DFT results

hybrid DFT (HSE06) gives Y2InGaN4 [R3m] a calculated smallest direct gap of 2.269 eV.
SevenNet-0 (machine-learned potential) gives Sr2HfRuO6 [P4/mmm] a lowest optical phonon at the zone centre (negative if imaginary) of -137.6 cm⁻¹.
EAM (force field) predicts that TaW [Cmme] ((100) biaxial strain, ε = -0.5%) has an energy relative to the unstrained cell of 0.957 meV/atom and a mean in-plane stress, positive in tension of -1.819 GPa.
SevenNet-0+D3(BJ) (machine-learned potential) predicts that HfPtS4 [P2/m] ((100) biaxial strain, ε = -3.6%) has a lowest optical phonon at the zone centre (negative if imaginary) of 37.56 cm⁻¹.
GW (G₀W₀@PBE) predicts that SrO2 [I4/mmm] has a calculated smallest direct gap of 5.118 eV.
DFT-PBE predicts that MgZnO2 [Pm] (biaxially strained by +2% in the (010) plane, cell otherwise fixed) has an electron effective mass of 0.26 m_e.
rev-vdW-DF2 predicts that WMoSe2Te2 [P3m1] ((0001) biaxial strain, ε = +1%) has a hole mass (harmonic mean over directions) of 1.008 m_e, an energy relative to the unstrained cell of 2.487 meV/atom and a mean in-plane stress, positive in tension of 1.768 GPa.
DFT-PBE predicts that NaCuSe [P4/nmm] ((110) biaxial strain, ε = +1.6%) has a calculated band gap of 0.00 eV.
MACE-MPA-0 (machine-learned potential) gives CrVHfN3 [I4mm] an elastic constant C44 of 61.30 GPa, a Poisson's ratio (Hill average) of 0.319, a longitudinal speed of sound in a polycrystal of 6.145 km/s, a transverse speed of sound in a polycrystal of 3.169 km/s and an elastic Debye temperature of 488.6 K.
DFT-PBE gives Cs2AgSbI6 [P4/mmm] (under 6 GPa pressure) a volume of 36.6 Å³/atom.
DFT-PBE predicts that CdCuO2 [P4/mmm] has a bulk modulus of 136 GPa.
DFT-PBEsol gives LaPb3 [Pm-3m] (remark: doubtful) a density of states within about 0.2 eV of the Fermi level of 0.664 states/eV per atom and a mean Fermi velocity of 5.250 10⁵ m/s.
In experiments on unstrained BN (F-43m), the volume is 5.91 Å³/atom (diffraction). PET-OMAD-S (machine-learned potential) gives w-BN [P6_3mc] ((0001) biaxial strain, ε = +0.75%) a volume of 6.0 Å³/atom.
rigid-ion Morse (force field) gives LiNbO3-type ZnGeO3 [R3c] a volume of 9.4 Å³/atom.
DFT-PBE gives SrMgOsO4 [I4mm] a density of states within about 0.2 eV of the Fermi level of 0.371 states/eV per atom.
DFT-PBE predicts that HfVO4 [I-4m2] (using the TiVO4 cell parameters) has a density of states within about 0.2 eV of the Fermi level of 0.437 states/eV per atom, a spin polarisation near the Fermi level of 90.03 % and a largest spin moment on one atom of 1.035 μB.
DFT-PBEsol gives Mn3WP2As2 [Pm] (+3.6% biaxial strain in the (001) plane) a volume of 14.0 Å³/atom.
revPBE+D3 gives CdZn2Te3 [C222_1] (remark: without LO-TO splitting) a highest zone-center phonon of 196 cm-1.
PET-OMat-S (machine-learned potential) gives La2TiVO6 [Fm-3m] a shear modulus (Hill average) of 61.59 GPa, a Young's modulus (Hill average) of 165.6 GPa, an elastic constant C11 of 318.5 GPa, an elastic constant C12 of 106.3 GPa, an elastic constant C44 of 42.10 GPa and a Poisson's ratio (Hill average) of 0.344.
MACE-MPA-0 (machine-learned potential) predicts that PbSi2C2Sn [Imm2] has a formation energy of 0.21 eV/atom.
DFT-PBE gives Sc2O2Se [I4/mmm] (under 10 GPa pressure) an electron effective mass of 3.50 m_e.
In the lab, unstrained HgS (F-43m) shows a volume of 25.05 Å³/atom (diffraction). Stillinger-Weber (force field) gives HgS [P6_3mc] (uniaxial [11-20] strain of -2%) a volume of 25.0 Å³/atom.
DFT-PBE gives SnGe4Si7 [Cm] (uniaxial [010] strain of +1.5%) a calculated smallest direct gap of 0.316 eV.
Experimentally, AlN (P63mc) has a band gap of 5.9 eV (wurtzite, 300 K). GW (G₀W₀@LDA) gives wurtzite AlN a calculated smallest direct gap of 5.851 eV.
DFT-PBEsol predicts that Ti2Co2GeSi [P-6] has a volume of 12.9 Å³/atom.
rev-vdW-DF2 predicts that B2NP [Pmm2] (under 1 GPa pressure) has a longest distance from B to its first shell of neighbours of 1.554 Å and a change in volume of -3.278 %.
mBJ predicts that SnSiN2O [Cc] has an electron effective mass of 0.48 m_e.
When Sn (Fd-3m) is measured, the volume is 34.19 Å³/atom (diffraction). DFT-PBE gives alpha-Sn [Fd-3m] a volume of 36.8 Å³/atom.
SCAN predicts that InGa2As2Sb [P3m1] has a calculated band gap of 0.00 eV.
DFT-PBE predicts that Pt3Pb2TeS [R3m] (uniaxial [0001] strain of -1.5%) has a mean transverse strain of 0.862 %.
PBE+D3(BJ) gives GaAlN2 [R3m] a volume of 11.0 Å³/atom.
DFT-PBE gives CuGaSTe [I2_12_12_1] ((010) biaxial strain, ε = -2.4%) (remark: doubtful: the gap is so narrow that the bands may be inverted) a hole mass (harmonic mean over directions) of 0.125 m_e.